Calculated properties

With HSE, we obtain for ordered Sc<sub>0.25</sub>Al<sub>0.75</sub>N (space group R3m) (-2.25% biaxial strain in the (11-20) plane) a unit-cell parameter c of 30.73 angstrom, a ρ of 3.424 g cm⁻³, an average distance from each atom to its closest neighbor of 1.883 angstrom, a minimum first-shell coordination distance d<sub>min</sub> of Sc of 1.985 angstrom, a distance from Sc to its farthest first-shell neighbor of 2.104 angstrom and a strain perpendicular to the (11-20) plane of 1.563 %.

With rev-vdW-DF2, we obtain for AuBi (space group Pmma) (remark: doubtful) a unit-cell parameter c of 7.864 angstrom.

Calculations on Ba<sub>2</sub>Ca<sub>2</sub>ZnCu (space group Amm2) with GGA-PBEsol (remark: doubtful) yield a unit-cell parameter c of 22.81 angstrom.

With r²SCAN, we obtain for NiPt6In (space group P4/mmm) (+2% biaxial strain in the (100) plane) a unit-cell parameter c of 8.005 angstrom, a ρ of 18.10 g cm⁻³, an average distance from each atom to its closest neighbor of 2.718 angstrom, a minimum first-shell coordination distance d<sub>min</sub> of In of 2.777 angstrom, a distance from In to its farthest first-shell neighbor of 2.894 angstrom and a strain perpendicular to the (100) plane of -2.750 %.

Measurements on unstrained LaCuO2 (delafossite, R-3m) find a = 3.833, c = 17.092 Å. Calculations on delafossite LaCuO<sub>2</sub> (space group R-3m) (-0.8% biaxial strain in the (10-10) plane) with HSE yield a unit-cell parameter c of 16.90 angstrom, a ρ of 5.433 g cm⁻³, an average distance from each atom to its closest neighbor of 1.958 angstrom, a minimum first-shell coordination distance d<sub>min</sub> of La of 2.430 angstrom, a distance from La to its farthest first-shell neighbor of 2.445 angstrom and a strain perpendicular to the (10-10) plane of 0.697 %.

Calculations on ordered Sc<sub>0.5</sub>Ga<sub>0.25</sub>Al<sub>0.25</sub>N (space group I-4) (-1.5% uniaxial strain along [110]) with r²SCAN yield a unit-cell parameter c of 9.254 angstrom, a ρ of 4.019 g cm⁻³, an average distance from each atom to its closest neighbor of 1.959 angstrom, a minimum first-shell coordination distance d<sub>min</sub> of Ga of 1.972 angstrom, a distance from Ga to its farthest first-shell neighbor of 1.974 angstrom and an average strain perpendicular to the loading direction of 0.557 %.

With r²SCAN, we obtain for CeNi2P2 (space group I4/mmm) (+1.6% biaxial strain in the (100) plane) (remark: doubtful) a unit-cell parameter c of 9.476 angstrom and a distance from P to its farthest first-shell neighbor of 2.416 angstrom.

Calculations on Sn7Ge7Si2 (space group P3m1) (-3% biaxial strain in the (10-10) plane) with r²SCAN yield a unit-cell parameter c of 27.18 angstrom, a ρ of 5.487 g cm⁻³, an average distance from each atom to its closest neighbor of 2.509 angstrom, a minimum first-shell coordination distance d<sub>min</sub> of Si of 2.352 angstrom, a distance from Si to its farthest first-shell neighbor of 2.598 angstrom and a strain perpendicular to the (10-10) plane of 1.714 %.

With r²SCAN, we obtain for ordered Hf<sub>0.25</sub>Ti<sub>0.25</sub>Zr<sub>0.5</sub>TaGe (space group P4mm) (-2% uniaxial strain along [100]) a unit-cell parameter c of 14.70 angstrom, a ρ of 10.87 g cm⁻³, an average distance from each atom to its closest neighbor of 2.739 angstrom, a minimum first-shell coordination distance d<sub>min</sub> of Hf of 2.787 angstrom, a distance from Hf to its farthest first-shell neighbor of 2.799 angstrom and an average strain perpendicular to the loading direction of 0.860 %.

With r²SCAN, we obtain for ordered In<sub>0.75</sub>Al<sub>0.25</sub>P<sub>0.5</sub>Sb<sub>0.5</sub> (space group P3m1) (-1% biaxial strain in the (10-10) plane) a unit-cell parameter c of 14.17 angstrom, a ρ of 4.933 g cm⁻³, an average distance from each atom to its closest neighbor of 2.579 angstrom, a minimum first-shell coordination distance d<sub>min</sub> of In of 2.550 angstrom, a distance from In to its farthest first-shell neighbor of 2.816 angstrom and a strain perpendicular to the (10-10) plane of 0.856 %.

With GGA-PBEsol, we obtain for SmFe2C2 (space group I4/mmm, no. 139) ((100) plane strained biaxially by -1.5%) a unit-cell parameter c of 9.725 angstrom, a ρ of 8.430 g cm⁻³, an average distance from each atom to its closest neighbor of 2.086 angstrom, a minimum first-shell coordination distance d<sub>min</sub> of Fe of 1.887 angstrom, a distance from Fe to its farthest first-shell neighbor of 1.912 angstrom and a strain perpendicular to the (100) plane of 0.770 %.

With HSE, we obtain for HgGa<sub>4</sub>As<sub>4</sub>S (space group R3m) (+2.4% biaxial strain in the (10-10) plane) a unit-cell parameter c of 51.04 angstrom, a ρ of 5.572 g cm⁻³, an average distance from each atom to its closest neighbor of 2.451 angstrom, a minimum first-shell coordination distance d<sub>min</sub> of Hg of 2.594 angstrom, a distance from Hg to its farthest first-shell neighbor of 2.644 angstrom and a strain perpendicular to the (10-10) plane of -1.419 %.

With r²SCAN, we obtain for Ga<sub>2</sub>SnTe (space group I-42d) (+3% uniaxial strain along [100]) a unit-cell parameter c of 12.40 angstrom, a ρ of 5.289 g cm⁻³, an average distance from each atom to its closest neighbor of 2.666 angstrom, a minimum first-shell coordination distance d<sub>min</sub> of Te of 2.763 angstrom, a distance from Te to its farthest first-shell neighbor of 2.776 angstrom and an average strain perpendicular to the loading direction of -0.907 %.

With GGA-PBEsol, we obtain for Sc<sub>3</sub>Ru<sub>4</sub>Zn (space group R-3m) (remark: doubtful) a unit-cell parameter c of 21.61 angstrom.

With rev-vdW-DF2, we obtain for ordered SnW<sub>0.5</sub>Mo<sub>0.5</sub>S<sub>4</sub> (space group P3m1) (-1% uniaxial strain along [1-100]) (remark: doubtful: the cells may differ in a second way, such as a distortion that only some of them made, so their differences needn't come from the stated change) a unit-cell parameter c of 24.38 angstrom, a ρ of 5.354 g cm⁻³, an average distance from each atom to its closest neighbor of 2.465 angstrom and an average strain perpendicular to the loading direction of 0.361 %.

Calculations on Ta<sub>5</sub>Pd<sub>2</sub> (space group I4/mmm) (+3.6% uniaxial strain along [100]) with r²SCAN yield a unit-cell parameter c of 21.99 angstrom, a ρ of 15.36 g cm⁻³, an average distance from each atom to its closest neighbor of 2.784 angstrom, a minimum first-shell coordination distance d<sub>min</sub> of Ta of 2.727 angstrom, a distance from Ta to its farthest first-shell neighbor of 3.404 angstrom and an average strain perpendicular to the loading direction of -1.388 %.

Measurements on unstrained La4Ti3O12 (12R, R-3) find a = 5.551, c = 26.178 Å. With r²SCAN, we obtain for La<sub>4</sub>Ti<sub>3</sub>O<sub>12</sub> (space group R-3) (-1% biaxial strain in the (11-20) plane) a unit-cell parameter c of 25.94 angstrom, a ρ of 6.399 g cm⁻³, an average distance from each atom to its closest neighbor of 2.018 angstrom, a minimum first-shell coordination distance d<sub>min</sub> of O of 1.861 angstrom, a distance from O to its farthest first-shell neighbor of 2.102 angstrom and a strain perpendicular to the (11-20) plane of 0.715 %.

In experiments on C4H6N4O4 (R-3), a = 23.093, c = 6.603 Å (293 K, diffraction). Calculations on C<sub>4</sub>H<sub>6</sub>N<sub>4</sub>O<sub>4</sub> (space group R-3) with r2SCAN+D3(BJ) (remark: doubtful: two programs disagree under rVV10) yield a unit-cell parameter c of 6.316 angstrom.

In experiments on unstrained GdVO4 (I41/amd), a = 7.19, c = 6.33 Å (X-ray diffraction) and the density is 5.47 g/cm³ (single crystal). With GGA-PBEsol, we obtain for gadolinium vanadate (GdVO<sub>4</sub>) (space group I4<sub>1</sub>/amd) (+0.75% biaxial strain in the (100) plane) a unit-cell parameter c of 6.347 angstrom, a ρ of 5.493 g cm⁻³, an average distance from each atom to its closest neighbor of 1.815 angstrom, a minimum first-shell coordination distance d<sub>min</sub> of Gd of 2.321 angstrom, a distance from Gd to its farthest first-shell neighbor of 2.466 angstrom and a strain perpendicular to the (100) plane of -0.417 %.

Calculations on Co<sub>4</sub>PtNi<sub>4</sub> (space group I4/mmm) (-1.2% uniaxial strain along [100]) with r²SCAN yield a unit-cell parameter c of 3.595 angstrom, a ρ of 11.02 g cm⁻³, an average distance from each atom to its closest neighbor of 2.413 angstrom, a minimum first-shell coordination distance d<sub>min</sub> of Ni of 2.437 angstrom, a distance from Ni to its farthest first-shell neighbor of 2.592 angstrom and an average strain perpendicular to the loading direction of 0.351 %.

Calculations on Pt<sub>5</sub>CuP (space group P4/mmm) (+1.2% uniaxial strain along [100]) with r²SCAN yield a unit-cell parameter c of 6.916 angstrom, a ρ of 17.04 g cm⁻³, an average distance from each atom to its closest neighbor of 2.517 angstrom, a minimum first-shell coordination distance d<sub>min</sub> of Cu of 2.746 angstrom, a distance from Cu to its farthest first-shell neighbor of 2.801 angstrom and an average strain perpendicular to the loading direction of -0.477 %.

With HSE, we obtain for Sr<sub>2</sub>TeSe<sub>2</sub> (space group I4/mmm) (remark: doubtful: two programs disagree under PBEsol) a unit-cell parameter c of 16.61 angstrom.

With HSE, we obtain for NaHCl<sub>2</sub> (space group Pnnm) (remark: doubtful: two programs disagree under PBEsol) a unit-cell parameter c of 4.207 angstrom.

With r²SCAN, we obtain for Pt<sub>3</sub>AuZn<sub>4</sub> (space group P4/mmm) (+0.5% uniaxial strain along [100]) a unit-cell parameter c of 14.10 angstrom, a ρ of 14.84 g cm⁻³, an average distance from each atom to its closest neighbor of 2.669 angstrom, a minimum first-shell coordination distance d<sub>min</sub> of Zn of 2.644 angstrom, a distance from Zn to its farthest first-shell neighbor of 2.886 angstrom and an average strain perpendicular to the loading direction of -0.191 %.

With r²SCAN, we obtain for ordered Ga<sub>0.75</sub>Al<sub>0.25</sub>P<sub>0.25</sub>As<sub>0.75</sub> (space group P3m1) (+2% biaxial strain in the (10-10) plane) a unit-cell parameter c of 13.31 angstrom, a ρ of 4.479 g cm⁻³, an average distance from each atom to its closest neighbor of 2.431 angstrom, a minimum first-shell coordination distance d<sub>min</sub> of P of 2.407 angstrom, a distance from P to its farthest first-shell neighbor of 2.434 angstrom and a strain perpendicular to the (10-10) plane of -1.023 %.

In experiments on unstrained GeSe (orthorhombic, Pnma), the density is 5.6 g/cm³ (298 K). Calculations on germanium selenide (GeSe) (space group P6<sub>3</sub>/mmc) (+2.4% biaxial strain in the (10-10) plane) with r²SCAN yield a unit-cell parameter c of 7.221 angstrom, a ρ of 5.437 g cm⁻³, an average distance from each atom to its closest neighbor of 2.825 angstrom, a minimum first-shell coordination distance d<sub>min</sub> of Se of 2.825 angstrom, a distance from Se to its farthest first-shell neighbor of 2.883 angstrom and a strain perpendicular to the (10-10) plane of -2.369 %.

Calculations on Ga<sub>2</sub>S<sub>2</sub>Te (space group I4<sub>1</sub>md) (+0.5% uniaxial strain along [100]) with HSE yield a unit-cell parameter c of 10.25 angstrom and a ρ of 4.190 g cm⁻³.

Calculations on Al3N2As (space group R32) with r2SCAN+rVV10 (remark: doubtful) yield a unit-cell parameter c of 27.98 angstrom.

Calculations on HfVSe<sub>2</sub>Te<sub>2</sub> (space group P3m1) with r2SCAN+D3(BJ) (remark: doubtful) yield a unit-cell parameter c of 25.53 angstrom.

With r²SCAN, we obtain for ordered Al<sub>0.5</sub>Ga<sub>0.5</sub> (space group R-3m) (-0.5% biaxial strain in the (0001) plane) (remark: doubtful: the k-mesh, or the interpolation on it, may be too coarse) a unit-cell parameter c of 13.40 angstrom, a ρ of 4.882 g cm⁻³, an average distance from each atom to its closest neighbor of 2.797 angstrom, a minimum first-shell coordination distance d<sub>min</sub> of Ga of 2.797 angstrom and a strain perpendicular to the (0001) plane of 0.313 %.

With r²SCAN, we obtain for Sc<sub>3</sub>Rh<sub>2</sub>Pt (space group P4/mmm) (remark: doubtful: the k-mesh, or the interpolation on it, may be too coarse) a unit-cell parameter c of 9.757 angstrom, a ρ of 8.748 g cm⁻³, a minimum first-shell coordination distance d<sub>min</sub> of Rh of 2.794 angstrom and a distance from Rh to its farthest first-shell neighbor of 2.798 angstrom.

Calculations on ordered Hg<sub>0.25</sub>Zn<sub>0.75</sub>S<sub>0.5</sub>Te<sub>0.5</sub> (space group R3m) with r²SCAN (remark: doubtful: two programs disagree under PBEsol) yield a unit-cell parameter c of 41.19 angstrom.